Simulation summary

Calculations on InGa2BAs4 [R3m, #160] (biaxially strained by -1.6% in the (0001) plane) with optB86b-vdW yield a density of states within about 0.2 eV of the Fermi energy of 0.035 states/eV per atom.

With DD-RSH-CAM, we obtain for 4H-SiC (biaxially strained by -1.2% in the (0001) plane) a theoretical energy gap of 3.29 eV. In experiments on unstrained SiC (4H, P63mc), the band gap is 3.26 eV (below 5 K).

Calculations on CuAu2Zn3 [P4/mmm] with r²SCAN yield a density of 12.41 g/cm³, an average nearest-neighbour interatomic distance of 2.640 Å, an a-axis length of 3.092 Å, a lattice parameter c of 9.145 Å and an average distance from the Cu site to its 8 nearest neighbors of 2.561 Å.

Calculations on LiNbTe2 [P63/mmc, #194] with SCAN0 yield a theoretical energy gap of 1.62 eV.

With MS2, we obtain for TaRu2Sb [P4/mmm, #123] a ΔH_f of -0.12 eV atom⁻¹.

With r²SCAN, we obtain for GaAlS2Se [Cm, #8] a theoretical energy gap of 2.42 eV.

Calculations on InSe [C2/m] (-3% uniaxial strain along [001]) with r2SCAN+D3(BJ) (remark: doubtful: it relaxed to a cell whose proportions differ from the given one's by over 8%) yield a theoretical energy gap of 1.18 eV. Measurements on unstrained InSe (layered bulk crystal, polytype not specified, R3m) find a band gap of 1.35 eV (optical transmission).

Calculations on Sr2ZnO2Br2 [C2/m, #12] (biaxially strained by +0.5% in the (100) plane) with HSE yield a theoretical minimum direct band gap of 5.141 eV.

With r²SCAN, we obtain for fergusonite LaNbO4 [C2/c, #15] (-1.6% uniaxial strain parallel to [001]) a lowest optical phonon frequency at Γ (imaginary shown as negative) of 104.5 1/cm, a mean clamped-ion dielectric constant of 4.456 and an isotropically averaged refractive index n(λ → ∞) of 2.111. When unstrained LaNbO4 (fergusonite, C2/c) is measured, the refractive index is 2.077 (single crystal, least principal value).

Calculations on Ca2Ag3 [Immm, #71] (fixed Ca2Pd3 cell) with HSE12s yield a theoretical energy gap of 0.00 eV.

With r²SCAN, we obtain for Mg3Zn3S2Se2Te2 [P1, #1] a density of 4.088 g/cm³, an average nearest-neighbour interatomic distance of 2.453 Å, an a-axis length of 7.143 Å, a length of lattice vector b of 7.143 Å, a lattice parameter c of 7.236 Å and an average distance d_avg from Zn to the 4 nearest atoms of 2.484 Å.

Calculations on Co4Ni [I4/m, #87] with PET-OMat-S (machine-learned potential) yield a VRH shear modulus G of 94.83 GPa, an aggregate Young's modulus Y (VRH) of 239.6 GPa, an elastic stiffness coefficient c11 of 274.7 GPa, an elastic stiffness coefficient c12 of 104.3 GPa, an elastic stiffness coefficient c13 of 130.3 GPa and an elastic stiffness coefficient c33 of 240.1 GPa.